Computed values

Compound & Space group & Case & Method & Remark & Result & experiment \\
\hline
Zr₅Mo & #65 & - & HSE & - & mean density of states in a window of roughly ±0.2 eV centred on EF 0.848 states/eV per atom & - \\
Zr2AgAl & P4/mmm & +1% uniaxial strain along [110] & MS-B86bl & doubtful: the average over energy may be far from the value at the Fermi level itself, and can even change the other way & mean density of states in a window of roughly ±0.2 eV centred on EF 0.802 states/eV per atom & - \\
SrErIr₄ & #216 & - & HISS & doubtful: the cells may be in different spin or electronic states, so their differences needn't come from the stated change & mean density of states in a window of roughly ±0.2 eV centred on EF 0.537 states/eV per atom & - \\
C40 VSi₂ & #180 & - & rSCAN & - & mean density of states in a window of roughly ±0.2 eV centred on EF 0.545 states/eV per atom & - \\
TiMoPtNi & Pmmm & - & HSE & - & mean density of states in a window of roughly ±0.2 eV centred on EF 0.407 states/eV per atom; average electron speed at the Fermi level 5.575 10⁵ m/s & - \\
Rh₄NiAu & #123 & - & r²SCAN & - & mean density of states in a window of roughly ±0.2 eV centred on EF 1.516 states/eV per atom; polycrystalline shear modulus in the Voigt-Reuss-Hill approximation 99.46 GPa; E_Hill 261.8 GPa; single-crystal elastic constant C11 393.4 GPa; single-crystal elastic constant C12 145.8 GPa; single-crystal elastic constant C13 191.6 GPa & - \\
RuIr₂ & #164 & - & r2SCAN+rVV10 & - & mean density of states in a window of roughly ±0.2 eV centred on EF 0.856 states/eV per atom; average electron speed at the Fermi level 6.769 10⁵ m/s & - \\
Ca₂RhCuGa & #44 & - & HISS & - & mean density of states in a window of roughly ±0.2 eV centred on EF 0.348 states/eV per atom & - \\
Au₂Al & #36 & - & HISS & - & mean density of states in a window of roughly ±0.2 eV centred on EF 0.235 states/eV per atom & - \\
TaVSn₂ & #107 & at p = 2 GPa & MS-B86bl & - & mean density of states in a window of roughly ±0.2 eV centred on EF 0.845 states/eV per atom; average electron speed at the Fermi level 3.091 10⁵ m/s & - \\
LaAu5 & P4/mmm & - & MS2 & - & mean density of states in a window of roughly ±0.2 eV centred on EF 0.346 states/eV per atom & - \\
CaPdSn & P4/nmm & on the lattice of CaNiSn & r²SCAN & - & mean density of states in a window of roughly ±0.2 eV centred on EF 0.579 states/eV per atom & - \\
TaMoRu3Ag3 & P-6m2 & - & r2SCAN+D3(BJ) & - & mean density of states in a window of roughly ±0.2 eV centred on EF 0.777 states/eV per atom & - \\
HfNi₃ & #221 & - & GGA-PBEsol & doubtful: the average over energy may be far from the value at the Fermi level itself, and can even change the other way & mean density of states in a window of roughly ±0.2 eV centred on EF 0.547 states/eV per atom & - \\
bcc Mo & - & ε_[001] = +3%, uniaxial & r2SCAN-L & - & mean density of states in a window of roughly ±0.2 eV centred on EF 0.643 states/eV per atom; average electron speed at the Fermi level 7.553 10⁵ m/s; direction-averaged Drude plasma frequency 8.284 eV; in-plane Drude plasma frequency 8.309 eV; free-carrier plasma energy in the c direction 8.233 eV; orientation-averaged ρλ product 6.255 10⁻¹⁶ Ω m² & Mo (Im-3m): product of resistivity and mean free path 6.2 10⁻¹⁶ Ω m² (film, 295 K, by Fuchs' model, Fuchs-Sondheimer fit of resistivity against thickness); unstrained Mo (Im-3m): plasma energy 7.2 eV (295 K, Drude fit), plasma energy 7.5 eV \\
ZrRhAu₂ & #123 & - & DFT-LDA & - & mean density of states in a window of roughly ±0.2 eV centred on EF 1.029 states/eV per atom; average electron speed at the Fermi level 2.383 10⁵ m/s & - \\